Simulation summary

cubic PbCsBr3, under uniaxial strain of +3% in the [110] direction
functional: DFT (PBEsol)
V/N: 40.6 Å³ per atom
measured: unstrained PbCsBr3 (Pm-3m): volume = 40.45 Å³/atom (diffraction)

Sn3SeTe2 in P-3m1
functional: PET-MAD-S 1.6 (machine-learned potential)
V/N: 30.8 Å³ per atom

TlAlSe2 in I4/mcm
functional: DFT-LDA
V/N: 24.2 Å³ per atom

CdPb2SeTe2 in P-3m1
functional: r2SCAN+SOC
V/N: 30.6 Å³ per atom

bcc Au
functional: DFT (r2SCAN)
V/N: 17.7 Å³ per atom
measured: Au (Fm-3m): volume = 16.96 Å³/atom (diffraction)

Al3P2As in P3m1, under uniaxial strain of -1% in the [0001] direction
functional: GFN1-xTB (tight binding)
V/N: 21.3 Å³ per atom

NiSc2O4 in I4/mmm
functional: PET-OMat-S (machine-learned potential)
V/N: 11.2 Å³ per atom

CoNiSi4 in C2/m, -3% biaxial strain in the (010) plane
functional: DFT (PBE)
V/N: 12.5 Å³ per atom

Al3NAsSb in P3m1
functional: DFT (r2SCAN)
V/N: 20.3 Å³ per atom

Ta4Nb3C7 in R-3m
functional: PET-MAD-S 1.6 (machine-learned potential)
V/N: 11.2 Å³ per atom

NbMo3Se8 in Pmm2, +3% uniaxial strain along [001]
functional: GFN1-xTB (tight binding)
remark: doubtful: it relaxed to a cell whose proportions differ from the given one's by over 8%
V/N: 19.6 Å³ per atom

Mn2Co21B6 in Fm-3m
functional: DFT (PBE)
V/N: 9.7 Å³ per atom

NbHf3Si8 in C222
functional: DFT (r2SCAN)
V/N: 15.6 Å³ per atom

TiZrBa2O6 in P4mm, under uniaxial strain of +2% in the [100] direction
functional: PET-MAD-S 1.6 (machine-learned potential)
V/N: 14.1 Å³ per atom

Nb2Ta2TiN5 in R3m, at 8 gigapascals
functional: DFT (PBE)
V/N: 10.3 Å³ per atom

Co2SiO4 in Fd-3m, +3% biaxial strain in the (001) plane
functional: rigid-ion Morse (force field)
V/N: 10.0 Å³ per atom
measured: unstrained Co2SiO4 (Pnma): volume = 10.62 Å³/atom (diffraction)